Formula; Space group; System; Method; Remark; Result; measured
monoclinic WTeO5; P2_1; -; HSE06; -; theoretical band gap 3.60 eV; -
rhombohedral EuCl9; R-3; -; r2SCAN+rVV10; -; "density 2.75 g/cm³; energy above competing phases 134 meV/atom; cohesive energy 2.37 eV/atom"; -
ScRhGe2; Pbam; -; r2SCAN; -; formation energy -0.79 eV/atom; -
Na11Hg2Cd2; Cmm2; -; r2SCAN; -; magnetic moment 0.00 μB/atom; -
orthorhombic LaSBr; Pnma; -; r2SCAN; without LO-TO splitting; highest zone-center phonon 273 cm-1; -
tetragonal Ti3Ni16Ru4P6; I4mm; -; r2SCAN; -; root-mean-square Fermi velocity 1.18 10⁵ m/s; -
rhombohedral Y2BiPo; R-3m; -; PBEsol; -; resistivity at 300 K of a square wire 8 nm wide 54.2 μΩ cm; -
triclinic Li2Sr2MoN4; P-1; -; PBEsol; -; density 3.58 g/cm³; -
Bi2Te; P-3m1; -; r2SCAN; -; volume 34.0 Å³/atom; -
gamma-TeO2; -; -; DD-r2SCANH with spin-orbit coupling; -; theoretical band gap 4.88 eV; TeO2 (amorphous): optical gap 3.79 eV (bulk glass)
Ruddlesden-Popper Ca4Mn3O10; -; -; r2SCAN+U; -; formation energy -2.64 eV/atom; -
NaLiSe; Pnma; -; PBE; -; formation energy -1.18 eV/atom; -
cubic Li2PbBi; Fm-3m; -; r2SCAN; -; ratio of the second-greatest to the greatest of the three principal plasma energies 1; -
tetragonal Tl2CdGeTe4; I-42m; -; r2SCAN+rVV10; without LO-TO splitting; highest zone-center phonon 220 cm-1; -
monoclinic SrSbO3; P2_1/c; -; r2SCAN; -; formation energy -2.20 eV/atom; -
sphalerite ZnSe; -; -; PBEsol, fully quasi-harmonic; -; mean linear thermal expansion at 300 K in the full quasi-harmonic approximation by PBEsol 7.7 10⁻⁶/K; linear thermal expansion coefficient 7.2 10⁻⁶/K (300 K)
tetragonal CeThPt2Sn2; P-4m2; temperature: 300; Boltzmann equation in PET-OMat, on a structure that the potential relaxed and DFT didn't; -; "mean lattice thermal conductivity at 300 K by the Boltzmann equation in a learned potential 2.36 W/(m K); lattice thermal conductivity in its best direction at 300 K by the Boltzmann equation in a learned potential 2.36 W/(m K); lattice thermal conductivity in its worst direction at 300 K by the Boltzmann equation in a learned potential 2.36 W/(m K); ratio of the best direction's lattice thermal conductivity to the worst's at 300 K by the Boltzmann equation in a learned potential 1.00; mean lattice thermal conductivity with one isotope of each element at 300 K by the Boltzmann equation in a learned potential 2.38 W/(m K); mean width of the phonons, as a share of their frequency, at 300 K by the Boltzmann equation in a learned potential 2.1 %"; -
rhombohedral NaSbF6; R-3; -; r2SCAN; -; volume 15.2 Å³/atom; NaSbF6 (Fm-3m): volume 17.13 Å³/atom (diffraction)
SnCSb; P-3m1; -; r2SCAN+rVV10; -; volume 23.6 Å³/atom; -
monoclinic In3Te2Se; C2/m; -; r2SCAN; -; "density 5.59 g/cm³; energy above competing phases 50 meV/atom; cohesive energy 2.87 eV/atom"; -
monoclinic RbNaSc2O4; P2/m; -; r2SCAN; -; electronic permittivity 3.66; -
rhombohedral Sc2B2S; R-3m; -; r2SCAN; -; resistivity at 300 K 18.3 μΩ cm; -
monoclinic LaBiNb2O8; C2; -; r2SCAN; -; static dielectric constant 45.9; -
tetragonal Ca3Pd2H7; I4/mmm; -; PBEsol; -; "lowest plasma frequency of any direction 0.10 eV; highest plasma frequency of any direction 4.91 eV; root-mean-square Fermi velocity 8.28 10⁵ m/s; resistivity times mean free path 27.2 10⁻¹⁶ Ω m²; resistivity times mean free path, along the best axis 18.1 10⁻¹⁶ Ω m²; spin polarisation of the current, negative for the minority spin 0.0 %"; -